When TiO2 (anatase) (-2.25% uniaxial strain parallel to [001]) is calculated with PBE, the lattice constant a is 3.828 Å, the lattice constant c is 9.493 Å, the density is 3.813 g/cm³, the mean distance to the nearest neighbour is 1.953 Å, the shortest distance from Ti to its first shell of neighbours is 1.953 Å and the longest distance from Ti to its first shell of neighbours is 1.987 Å. Experiment gives unstrained TiO2 (anatase, I41/amd) a = 3.782, c = 9.502 Å (single crystal, diffraction) and a density of 3.8 g/cm³. We ran PBEsol on RuNiAl2 (P4/mmm) (-3% (001) biaxial strain, out-of-plane dimension fixed) and found that its density of states within about 0.2 eV of the Fermi level is 0.334 states/eV per atom, its mean Fermi velocity is 5.583 10⁵ m/s, its energy relative to the unstrained cell is 34.04 meV/atom and its mean in-plane stress, positive in tension is -15.36 GPa.